First-principles data

Formula  Symmetry  Case  observed  Functional  Remark  Result
SnHfLaNaO₆  I-4  under uniaxial strain of +1.6% in the [110] direction  -  PBEsol  -  mean electron mass 0.58 electron masses
Sn₂OF₅  C2/m  -  a = 9.16, b = 6.643, c = 8.339 Å (293 K, diffraction structure refinement, on the paper's own axes)  PBEsol  -  lattice constant a 9.120 Å; lattice constant b 6.665 Å; lattice constant c 8.225 Å; density 5.167 g/cm³; mean distance to the nearest neighbour 2.006 Å; β of the conventional cell 116.4 °
MnCa₃O₄  Pm-3m  -  -  PBEsol  -  density 3.876 g/cm³; mean distance to the nearest neighbour 2.340 Å; lattice constant a 4.680 Å; mean distance from the Ca site to its 6 nearest neighbours 2.340 Å
Mg2AsCl  P3m1  +2.4% biaxial strain in the (0001) plane  -  PBE+D3(BJ)  -  lowest optical phonon at the zone centre (negative if imaginary) 90.07 cm⁻¹
CuIr₂  I4/mcm  -  -  PBEsol  without LO-TO splitting  top optical phonon 461 cm⁻¹
SiGe  P-3m1  under uniaxial strain of -3% in the [0001] direction  -  PET-OMat-S (machine-learned potential)  -  energy relative to the unstrained cell 9.904 meV/atom; uniaxial stress, positive in tension -4.816 GPa
Hg2ZnS2Se  P3m1  -  -  PBE  -  density 6.533 g/cm³; mean distance to the nearest neighbour 2.519 Å; lattice constant a 4.157 Å; mean distance from the Hg site to its 4 nearest neighbours 2.609 Å
NbVO₄  Cmmm  (010) biaxial strain, ε = +1%  -  PBEsol  -  net moment 0.31 μB per atom
NiPdSi₂  P2₁  -  -  PBE  -  volume 13.1 Å³ per atom
BiSbSe₃  Cm  -  -  HSE06@PBE  doubtful: the step to a band edge, which was taken from another method's bands, may not hold here  theoretical band gap 0.52 eV
Au₂Sc  I4/mmm  -  -  SevenNet-l3i5 (machine-learned potential)  -  volume 18.8 Å³ per atom
MnSbO₃  R3m  (0001) biaxial strain, ε = -3%  -  revTPSS  -  net moment 0.80 μB per atom
InAs (indium monoarsenide)  Pa-3  -  InAs (phase not stated): band gap 0.36 eV (direct, approximate value)  PBEsol+D3(BJ)  -  theoretical band gap 0.00 eV
PdPt₃Ge₂Si₂  Pm  -  -  r2SCAN  -  shortest distance from Ge to its first shell of neighbours 2.482 Å; longest distance from Ge to its first shell of neighbours 2.957 Å
Ti₃HfN₄  C2/m  (100) biaxial strain, ε = +2.4%  -  PBEsol  -  density of states within about 0.4 eV of the Fermi level 0.405 states/eV per atom; energy relative to the unstrained cell 18.36 meV/atom; mean in-plane stress, positive in tension 12.14 GPa
ZnCdSe₂  P3m1  -  -  LDA  -  hole mass (harmonic mean over directions) 0.192 m_e